Simulation summary

Task: estimate the RS-DDH result for IO2F in Cc, No. 9.
Answer: theoretical band-gap energy 4.32 eV

Q: What does HSE06 give for SrCu in Cmcm, No. 63?
A: The theoretical band-gap energy is 0.00 eV.

Q: What does LDA give for Ga5Al3Sb4As4 in Amm2, No. 38 (uniaxially strained by +3% along [100], zero transverse strain)?
A: The theoretical band-gap energy is 0.00 eV.

Q: What does HSE06 give for Cd2SSe in I41/amd (at 2 GPa)?
A: The theoretical band-gap energy is 0.65 eV.

Q: What does M08-HX give for Al3As2Sb in Imm2 (+4.5% biaxial strain in the (010) plane, other dimensions held)?
A: The theoretical band-gap energy is 3.66 eV.

Q: What does HSE12s give for Ba4Mg2PtAuSn4 in Imm2?
A: The theoretical band-gap energy is 0.00 eV.

Task: estimate the LAK result for TiC in P-6m2.
Answer: theoretical band-gap energy 0.00 eV

Q: What does LDA give for MgCdHgTe3 in Cm?
A: The theoretical band-gap energy is 0.67 eV.

Task: estimate the LAK result for L12 TaCo3 in Pm-3m (+1.6% biaxial strain in the (111) plane).
Answer: theoretical band-gap energy 0.00 eV

Q: What does PBEsol give for Na2ZnSnS4 in I-42m, No. 121?
A: The theoretical band-gap energy is 1.32 eV.
Experimentally, Na2ZnSnS4 (tetragonal, I-4) has a band gap of 3.1 eV.

Task: estimate the GW (G₀W₀@r2SCAN) result for TiZrO4 in Pmc21 (on the lattice of TiGeO4).
Answer: theoretical band-gap energy 5.04 eV
When unstrained TiZrO4 (alloy, Pbcn) is measured, the band gap is 3.65 eV (diffuse reflectance at room temperature).

Q: What does HISS give for Ag2Sc2SSe3 in C2?
A: The theoretical band-gap energy is 2.97 eV.